Computed values

Measurements on HfN (Fm-3m) find a volume of 11.53 Å³/atom (diffraction).
Task: estimate the DFT-LDA result for rock-salt HfN.
Answer: V/N 11.1 A^3/atom

Q: What does PET-MAD-S 1.6 (machine-learned potential) give for Hf2NbWO8 (P1, no. 1)?
A: The V/N is 11.0 A^3/atom.

Q: What does DFT (PBEsol) give for In2AlGaS6 (R3)?
A: The V/N is 19.7 A^3/atom.

Task: estimate the SevenNet-l3i5 (machine-learned potential) result for Hf3Co2Si3 (Cmcm).
Answer: V/N 15.2 A^3/atom